First-principles data

Compound, Space group, Theory, Remark, Result, expt.
β-Ti₃Au, Pm3̄n, r2SCAN+D4, -, volume 16 Å³/atom, volume = 16.54 Å³/atom (diffraction)
orthorhombic Ba₅In₄Te₄S₇, Imm2, r2SCAN+rVV10, -, cohesive energy 4.23 eV per atom, -
beta-Na₂S₂, P6₃/mmc, "MACE-MPA-0 (a learned potential that was trained on PBE), at its own relaxed structure and not DFT's", -, volume 23 Å³/atom, Na2S2 (R-3m): volume = 26.23 Å³/atom (diffraction)
calcite-type GaBO3, R-3c, PBE0, -, computed band gap 7.0 eV, -
orthorhombic LiMnPO₄, Pnma, HSE06+D3, D3 may have made this false, computed least direct gap 5.58 eV, -
8H hexagonal perovskite LiBa₄Ta₃O₁₂, -, B3LYP, -, static dielectric constant 48, "LiBa4Ta3O12 (8H): static permittivity = 28 (polycrystal, 298 K)"
Sm-211 (BaSm₂CuO₅), -, B3LYP, 4f moments left out, spin moment of Cu 0.67 μB, -
orthorhombic cesium silver vanadium sulfide Cs₂AgVS₄, Fddd, AM05, -, lattice constant a 5.746 Å; lattice constant b 14.240 Å; lattice constant c 24.613 Å, "a = 5.846, b = 13.943, c = 24.241 Å (diffraction, on the paper's own axes)"